DFT results

Q: What does GGA-PBEsol give for HoN (space group Fm-3m)?
A: The magnetization M is 2.0 μ_B/atom.
As measured, HoN (Fm-3m) has a saturation moment per atom of 4.6 μB (0 K).

Task: estimate the GGA-PBEsol result for Al2CuNi (space group P4/mmm).
Answer: formation enthalpy -0.5 eV per atom

Q: What does GGA-PBE give for the (010) ordered In0.75Al0.25P surface (space group Cm) (6.2 Å film)?
A: The mean NN distance is 2.462 Å, the film thickness (nucleus to nucleus) is 4.695 Å and the minimum interatomic distance is 2.340 Å.

Q: What does GGA-PBE give for a sheet of Ge4H (with F for the outermost H)?
A: The E_vac − E_VBM is 7.0 eV.

Q: What does SevenNet-l3i5 (machine-learned potential) give for the (10-11) ilmenite-type sodium niobium oxide surface (13.4 Å film)?
A: The E_surf is 0.6 J m⁻².

Task: estimate the PW91 result for Co3Fe2Ni (space group Pmm2).
Answer: magnetization M 1.8 μ_B/atom

Task: estimate the GGA-PBEsol result for ordered Hf0.25Ti0.75N (space group C2/m).
Answer: density of states within about 0.2 eV of the Fermi energy 0.399 states/eV per atom

Task: estimate the LDA result for PbSbAsO6 (space group P312) (remark: doubtful: it includes the strain energy of another functional's geometry).
Answer: ΔH_mix relative to PbSb2O6 (P-31m) and PbAs2O6 (P-31m) 14.07 meV per atom

Task: estimate the PET-OMAD-S (machine-learned potential) result for the (10-10) ordered W0.5Mo0.5N surface (space group P-3m1) (9.8 Å film).
Answer: E_surf 2.0 J m⁻²

Q: What does SevenNet-l3i5 (machine-learned potential) give for the (001) surface of Al4GeO8 (space group C2/m) (15.2 Å film)?
A: The E_surf is 1.4 J m⁻².

Q: What does PET-MAD-S 1.6+D3(BJ) (machine-learned potential) give for the (11-20) ordered Cd0.5Zn0.5S surface (space group R3m) (11.8 Å film)?
A: The E_surf is 0.6 J m⁻².

Q: What does rSCAN give for chromium sulfur bromide (CrSBr) (space group Pmmn)?
A: The largest on-site spin moment is 3.045 Bohr magnetons.
In experiments on it, the ordered moment is 3.09 μB (orthorhombic FeOCl-type, for Cr, 1.8 K, neutron powder diffraction).

Task: estimate the r²SCAN result for a sheet of InGaSeTe (space group R3m) (2 layers).
Answer: me* 0.15 m0

Task: estimate the GGA-PBE result for LiAg2Ga (space group Fm-3m).
Answer: cell volume per atom 16 A^3/atom

Q: What does GGA-PBEsol give for the (010) ordered Hf0.5ZrTi0.5N surface (space group Amm2) (3.8 Å film)?
A: The mean NN distance is 2.129 Å, the film thickness (nucleus to nucleus) is 2.858 Å and the minimum interatomic distance is 2.088 Å.

Q: What does LDA give for a neutral Si vacancy (site 3 of 8) in GeSi2 (space group P3m1) (48-atom cell)?
A: The avg. 1NN radial relaxation around the defect (+ outward, − inward) is -0.277 Å and the greatest distance moved by any host atom is 0.692 Å.

Task: estimate the r²SCAN result for a (0001) film of CoNi2 (about 12 Å thick ({111} on the underlying cubic axes)).
Answer: magnetization M 1.1 μ_B/atom

Q: What does PET-OMat-S+D3(BJ) (machine-learned potential) give for SnSb2Se2Te2 (space group R3m)?
A: The bulk elastic modulus is 37 GPa.

Task: estimate the RPBE result for karelianite (vanadium trioxide) (remark: doubtful).
Answer: density of states within about 0.2 eV of the Fermi energy 0.259 states/eV per atom and spin polarization P close to the Fermi level 34.90 %

Task: estimate the GGA-PBEsol result for PtCoGeSi (space group Pmn2_1).
Answer: formation enthalpy -0.5 eV per atom

Q: What does PBEsol+D3(BJ) give for Sn substituting for Al (next to 1 Ga and 3 Se) in a sheet of Al2InGaTeSe3 (1 in 8) (remark: doubtful)?
A: The E_vac − EF is 4.4 eV.

Task: estimate the PBEsol0 result for LiGe2N3 (space group Cmc2_1).
Answer: calculated energy band gap 5.0 eV
Measurements on it find a band gap of 4.16 eV.

Q: What does PBE+D3(BJ) give for Sb substituting for Se (site 2 of 3) in In3GaSe3S (space group P3m1) (under -1.5% of biaxial strain in the (0001) plane (on the ordered crystal's own axes), 16.7% Sb) (remark: doubtful)?
A: The net spin magnetisation per cell is 0.184 Bohr magnetons and the largest on-site spin moment is 0.063 Bohr magnetons.

Q: What does HSE06@PBE give for the (101) surface of bismuth oxyselenide (Bi2O2Se) (space group I4/mmm) (11.1 Å film)?
A: The calculated smallest valence-to-conduction band gap at the same k-point is 2.250 eV.

Task: estimate the optB88-vdW result for a sheet of ordered NbW0.5Mo0.5S4 (space group Cm) (2 layers).
Answer: density of states within about 0.2 eV of the Fermi energy 0.486 states/eV per atom

Task: estimate the GGA-PBE result for ordered NiAs0.75Sb0.25 (space group Pmm2).
Answer: density of states within about 0.4 eV of the Fermi energy 0.605 states/eV per atom

Task: estimate the GGA-PBEsol result for a (110) film of radium (Ra) (about 11 Å thick, with Hf for the outermost Ra).
Answer: density of states within about 0.2 eV of the Fermi energy 2.130 states/eV per atom

Task: estimate the r²SCAN result for the (001) ZnMg2O3 surface (space group I4/mmm) (6.3 Å film).
Answer: E_vac − E_VBM 4.7 eV

Task: estimate the WC result for the (100) Co2CaAs2 surface (space group I4/mmm) (6.0 Å film).
Answer: magnetization M 0.0 μ_B/atom

Task: estimate the GGA-PBEsol result for the point defect In_{Cd} in Pt3Cd (space group Pm-3m) (1 in 8).
Answer: substitution energy E_sub -0.7 eV

Q: What does r²SCAN give for the point defect Nb_{Mo} in MoTi3Si4 (space group Pmmm) (under -1.5% of biaxial strain in the (010) plane (on the ordered crystal's own axes), 1 in 4)?
A: The density of states within about 0.4 eV of the Fermi energy is 0.538 states/eV per atom.

Q: What does GGA-PBEsol give for the point defect V_{Ga} (q = 0) (site 1 of 4) in AlGa2N2P (space group P3m1) (36-atom cell)?
A: The avg. 1NN radial relaxation around the defect (+ outward, − inward) is 0.493 Å and the greatest distance moved by any host atom is 0.493 Å.